K2LiCrH6 [P-3m1]
functional: WC
net spin moment: 0.30 Bohr magnetons per atom

NaLi2CrO4 [I-42m], at p = 10 GPa
functional: WC
net spin moment: 0.12 Bohr magnetons per atom

SrEuAg2Cu2Ge4 [C222]
functional: HSEsol
net spin moment: 0.69 Bohr magnetons per atom

nickel(II) perrhenate [P-3], spin spiral, turn angle 120°
functional: HSE06 hybrid DFT
net spin moment: 0.00 Bohr magnetons per atom

BaAg2CuF8 [I-4], at 5 GPa
functional: vdW-DF-C09
remark: doubtful: the run may have ended in a false, metastable or unconverged electronic or spin state
net spin moment: 0.00 Bohr magnetons per atom

Mn2ReAl5 [Amm2]
functional: AM05
net spin moment: 0.60 Bohr magnetons per atom

TaOsAgO6 [P312], +1% biaxial strain in the (0001) plane
functional: DFT-LDA
net spin moment: 0.10 Bohr magnetons per atom

Cs2LiCrH6 [P-3m1]
functional: DFT (PBEsol)
net spin moment: 0.30 Bohr magnetons per atom

MnZn4Cd2 [I4/mmm]
functional: HSE06 hybrid DFT
remark: not the ground state
net spin moment: 0.53 Bohr magnetons per atom

IrCoPb2 [P4/mmm]
functional: WC
net spin moment: 0.38 Bohr magnetons per atom

β-manganese(II) pyrovanadate, biaxially strained by -1.6% in the (001) plane
functional: r²SCAN+rVV10
net spin moment: 0.91 Bohr magnetons per atom

Zn2MnPN4 [Amm2]
functional: HISS
net spin moment: 0.00 Bohr magnetons per atom

PdNi2 [P-3m1], under biaxial strain of +1.5% in the (0001) plane, other dimensions fixed
functional: DFT (PBEsol)
net spin moment: 0.57 Bohr magnetons per atom

EuZnIn [Imm2], under biaxial strain of +1.6% in the (001) plane, other dimensions fixed
functional: DFT (PBEsol)
net spin moment: 2.33 Bohr magnetons per atom
experiment: unstrained EuZnIn (alloy, Imma): saturation moment per atom = 2.333 μB (in a saturating field, 5 K, magnetisation)

W5Mo4Fe [P4/mmm]
functional: AM05
net spin moment: 0.21 Bohr magnetons per atom

SrCuTeO6 [P-31m]
functional: HSE06 hybrid DFT
net spin moment: 0.06 Bohr magnetons per atom